Calculated properties

Calculations on monoclinic Mg₄STe₃ (Cm) ((001)-plane biaxial strain: -1%) with PBEsol+D3(BJ) yield an average volume per atom of 29 A^3/atom.
With r2SCAN, we obtain for trigonal Mg₂Pd₃Sb (P3̄m1) ((0001)-plane biaxial strain: +2.4%) an average volume per atom of 17 A^3/atom.
Calculations on rhombohedral AlGa₅InSb₇ (R3m) with PBEsol yield an average volume per atom of 29 A^3/atom.
Calculations on cubic Nb₆PdPt (Pm3̄) with r2SCAN yield an average volume per atom of 17 A^3/atom.
Calculations on Heusler Cu₂MnSb with r2SCAN yield an average volume per atom of 15 A^3/atom.
Calculations on GeS (P3m1) (+1% biaxial strain in the (0001) plane) with rev-vdW-DF2 yield an average volume per atom of 24 A^3/atom. As measured, unstrained GeS (Pnma) has a volume of 20.48 Å³/atom (diffraction).
Calculations on orthorhombic Ga₂NSb (Pmc2₁) with optPBE-vdW yield an average volume per atom of 20 A^3/atom.
Calculations on orthorhombic AgAlCuPt (Pmmm) with EAM (force field) yield an average volume per atom of 15 A^3/atom.
Calculations on HfFeIrAl (F-43m) with r2SCAN yield an average volume per atom of 15 A^3/atom.
Calculations on hexagonal NbS₄W (P6̄m2) with r2SCAN+D3(BJ) yield an average volume per atom of 19 A^3/atom.
With AM05, we obtain for hexagonal LiSbSr (P6̄m2) an average volume per atom of 28 A^3/atom. When LiSbSr (Pnma) is measured, the volume is 27.29 Å³/atom (diffraction).
Calculations on triclinic BF₄H₃O (P1̄) (P = 3 GPa) with rVV10 yield an average volume per atom of 8 A^3/atom. Measurements on BF4H3O (P-1) at ambient pressure find a volume of 9.84 Å³/atom (diffraction).
With PBEsol, we obtain for monoclinic NOTa (C2/m) (under uniaxial strain of -1.5% in the [001] direction) an average volume per atom of 13 A^3/atom. When unstrained NOTa (C2/m) is measured, the volume is 13.51 Å³/atom (diffraction).
Calculations on hexagonal Ga₂Mg (P6/mmm) with HSE06 yield an average volume per atom of 19 A^3/atom. In experiments on Ga2Mg (P63/mmc), the volume is 19.01 Å³/atom (diffraction).
With HISS, we obtain for rhombohedral Al₃N₇Y₄ (R3m) an average volume per atom of 12 A^3/atom.
With r2SCAN+rVV10, we obtain for cubic antiperovskite Ca3GeO (Pm-3m) an average volume per atom of 21 A^3/atom. Experimentally, Ca3GeO (Pm-3m) has a volume of 21.14 Å³/atom (diffraction).
With optB86b-vdW, we obtain for hexagonal MoN (P6₃/mmc) an average volume per atom of 10 A^3/atom. In the lab, MoN (P63mc) shows a volume of 10.01 Å³/atom (diffraction).
Calculations on MgAgZn2 (I4/mmm) with r2SCAN yield an average volume per atom of 16 A^3/atom.
Calculations on trigonal CNTa₂Ti₂ (P3m1) with PBEsol yield an average volume per atom of 13 A^3/atom.
Calculations on rhombohedral BiGeK (R3m) with PBEsol yield an average volume per atom of 33 A^3/atom.
Calculations on cubic AuBiCaSr (F4̄3m) with r2SCAN yield an average volume per atom of 29 A^3/atom.
With PET-OMat-S (machine-learned potential), we obtain for tetragonal Au₂CaSi₂ (I4/mmm) an average volume per atom of 19 A^3/atom. In experiments on Au2CaSi2 (I4/mmm), the volume is 18.70 Å³/atom (diffraction).
With PET-OMat-S (machine-learned potential), we obtain for orthorhombic Fe₃Ga (Immm) an average volume per atom of 12 A^3/atom. In experiments on Fe3Ga (Pm-3m), the volume is 12.45 Å³/atom (diffraction).
With PET-OMat-S (machine-learned potential), we obtain for Ti4VC4 (I4/m) an average volume per atom of 11 A^3/atom.
With BEEF-vdW, we obtain for trigonal Cu₈NiPt₃ (P3̄m1) an average volume per atom of 13 A^3/atom.
With PBEsol, we obtain for orthorhombic Au₈NbV (Cmmm) an average volume per atom of 17 A^3/atom.
Calculations on ScCuOS (P4/nmm) with HSE06 yield an average volume per atom of 14 A^3/atom.
Calculations on hexagonal B₄TiV (P6/mmm) with r2SCAN+SOC yield an average volume per atom of 8 A^3/atom.
Calculations on monoclinic Al₂As₅BGaIn (Cm) with PBEsol yield an average volume per atom of 22 A^3/atom.
Calculations on Sc2ZrGaC (P4/mmm) with MACE-MPA-0 (machine-learned potential) yield an average volume per atom of 18 A^3/atom.
Calculations on orthorhombic AlGaPSb (Pmc2₁) with PBEsol+D3(BJ) yield an average volume per atom of 24 A^3/atom.
With LDA, we obtain for tetragonal F₄MgNaTl (I4mm) an average volume per atom of 14 A^3/atom.